Computed values

Al$_5$P$_3$As$_2$ (space group Imm2, No. 44) was studied in HSEsol, where its calculated minimum direct band gap equals 2.125 eV. Within GGA-PBE, a 2D form of TiSnSe$_4$ (space group P2/m, No. 10) (2 ML) is found to have a density of states N(E) averaged over approximately E$_F$ ± 0.2 eV of 0.221 states/eV per atom. A neutral P vacancy (site 1 of 7) in GaIn6P7 (space group R3m) (42-atom cell, from the pure elements) was studied in r2SCAN+rVV10 (remark: doubtful: it includes the strain energy of another functional's geometry), where its E$_f$ equals 2.72 eV. Phosphorus substituting for sulfur in PtSSe (space group P$\bar{3}$m1, No. 164) (site fraction 1/8) was studied in MACE-MPA-0 (machine-learned potential) (remark: doubtful: it includes the strain energy of another functional's geometry), where its ΔE$_{sub}$ equals 0.36 eV. a (110)-oriented zinc-blende SnGe surface (film thickness: 4.4 Å, termination: H) was studied in GGA-PBEsol (remark: doubtful: it includes the strain energy of another functional's geometry), where its surface energy γ relative to the bulk crystal and gas-phase H$_2$ equals 0.295 J/m2. Within PBE+D3(BJ), Nb substituting for Hf in HfVS4 (space group P-3m1) (1 in 4) is found to have a ΔE$_{sub}$ of 1.45 eV. A neutral nickel vacancy in Ni$_3$Si (trinickel silicide) (space group Pm$\bar{3}$m, No. 221) (simulation box of 32 atoms) was studied in GGA-PBE (remark: doubtful), where its density of states N(E) averaged over approximately E$_F$ ± 0.4 eV equals 0.562 states/eV per atom. Within GGA-PBEsol, a (100)-oriented In$_4$AlP$_2$As$_3$ surface (space group C2, No. 5) (9.4 Å thin film) is found to have a ⟨d$_{NN}$⟩ of 2.517 Å, an extent of the slab's atomic coordinates along the surface normal of 9.181 Å and a shortest nearest-neighbor distance of 2.373 Å. Within LDA, Li$_2$Fe$_2$PAs (space group P4mm, No. 99) is found to have a density of states N(E) averaged over approximately E$_F$ ± 0.4 eV of 0.535 states/eV per atom. Within LDA, Pr2TiAlO6 (space group R-3, #148) is found to have a total magnetic moment per atom of 0.50 μ_B/atom. A neutral zirconium vacancy in ZrBr$_3$ (zirconium tribromide) (space group P6$_3$/mcm, No. 193) (simulation box of 24 atoms) was studied in optB88-vdW (remark: doubtful: the average over energy may be far from the value at the Fermi level itself, and can even change the other way), where its density of states N(E) averaged over approximately E$_F$ ± 0.4 eV equals 0.024 states/eV per atom. Within GGA-PBEsol, a (100)-oriented In$_3$NAs$_2$ surface (space group Imm2, No. 44) (8.0 Å thin film) is found to have an E$_{surf}$ of 0.56 J/m2. Within GGA-PBE, mercury substituting for indium in InGa$_2$AlO$_6$ (space group R3, No. 146) (site fraction 1/4) is found to have a ΔE$_{sub}$ of 4.80 eV. 1T-SnSe2 (space group P-3m1) was studied in PET-OMat-S+D3(BJ) (machine-learned potential), where its V/N equals 25.7 Å3/atom. When it is measured, the volume is 25.64 Å³/atom (diffraction). AlInGaTe$_2$S$_2$ (space group Pm, No. 6) was studied in r²SCAN, where its calculated VBM–CBM gap equals 0.00 eV. Within PET-OMAD-S+D3(BJ) (machine-learned potential), Hf$_2$ZrS$_3$Se$_3$ (space group Cm, No. 8) is found to have a Voigt–Reuss–Hill shear modulus of 32.28 GPa and a VRH Young's modulus of 78.11 GPa. Within MACE-MPA-0 (machine-learned potential), a neutral oxygen vacancy (3-fold site) in InAlO$_3$ (space group P6$_3$/mmc, No. 194) (30-atom supercell, elemental reference states) is found to have an E$_f$ of 6.62 eV. The neutral hydrogen interstitial in InAlAsSb (space group R3m, No. 160) (simulation box of 28 atoms) was studied in GGA-PBEsol, where its density of states N(E) averaged over approximately E$_F$ ± 0.4 eV equals 0.397 states/eV per atom. a (100)-oriented Al$_3$PAs$_2$ surface (space group I$\bar{4}$m2, No. 119) (9.9 Å thin film) was studied in HSE06@PBE, where its electron affinity (EA) equals 4.38 eV. Within WC, a (111)-oriented L12 ScIn$_3$ surface (5.1 Å thin film) (remark: doubtful: it includes the strain energy of another functional's geometry) is found to have an E$_{surf}$ of 0.87 J/m2. Within LDA, arsenic substituting for silicon in CaF2-type nickel disilicide (site fraction 1/16) is found to have a density of states N(E) averaged over approximately E$_F$ ± 0.4 eV of 0.283 states/eV per atom. Within optB86b-vdW+U, BaPbSn$_2$O$_6$ (space group Pmm2, No. 25) is found to have an effective mass of electrons of 0.22 m_0. a (10$\bar{1}$0)-oriented AgZn$_2$ surface (space group P6$_3$/mmc, No. 194) (8.8 Å thin film) was studied in GGA-PBEsol, where its E$_{vac}$ − E$_F$ equals 4.35 eV. a (001)-oriented KNa$_2$AuO$_2$ surface (space group Pnnm, No. 58) (5.9 Å thin film) was studied in MACE-MPA-0 (machine-learned potential), where its E$_{surf}$ equals 0.60 J/m2. La$_2$Zr$_2$O$_7$ (lanthanum zirconate) (space group Fd$\bar{3}$m, No. 227) was studied in GGA-PBE, where its formation energy equals -3.49 eV/atom. Experiment gives it a formation enthalpy of -4102 kJ/mol (powder, 298 K, high-temperature oxide melt drop solution calorimetry). A neutral oxygen vacancy (next to 3 Al and 1 Sc) in ScAl$_3$O$_6$ (space group Cm, No. 8) (simulation box of 30 atoms) was studied in HSE03, where its calculated widest gap in the density of states around E$_F$ equals 3.181 eV and its calculated E$_{LUMO}$ − E$_{HOMO}$ equals 3.181 eV. a (001)-oriented scheelite-type barium tungstate surface (12.9 Å thin film) was studied in optB88-vdW, where its calculated minimum direct band gap equals 4.399 eV. In$_2$Al$_3$P$_5$ (space group Imm2, No. 44) was studied in HSEsol, where its calculated VBM–CBM gap equals 1.84 eV. Within r²SCAN, manganese substituting for titanium in TiNbSiGe (space group Cm, No. 8) (site fraction 1/8) is found to have a density of states N(E) averaged over approximately E$_F$ ± 0.4 eV of 0.445 states/eV per atom, a spin polarisation of the electronic states near the Fermi level of 2.53 %, a total magnetic moment per cell of 3.407 μB and a maximum local spin moment of 3.310 μB. Within rev-vdW-DF2, the (110) surface of WMoSi4 (space group Cmme) (7.8 Å film) is found to have a calculated VBM–CBM gap of 0.00 eV. rock-salt barium selenide was studied in r²SCAN, where its unit cell dimension a equals 6.647 Å, its mass density equals 4.892 g/cm³, its ⟨d$_{NN}$⟩ equals 3.324 Å and its shortest nearest-neighbor distance equals 3.324 Å. When it is measured, a = 6.593 Å (NaCl type, 298 K) and the density is 5.02 g/cm³ (B1). A neutral tantalum vacancy in TaMoC$_2$ (space group P$\bar{6}$m2, No. 187) (simulation box of 36 atoms) was studied in GGA-PBEsol, where its density of states N(E) averaged over approximately E$_F$ ± 0.4 eV equals 0.466 states/eV per atom.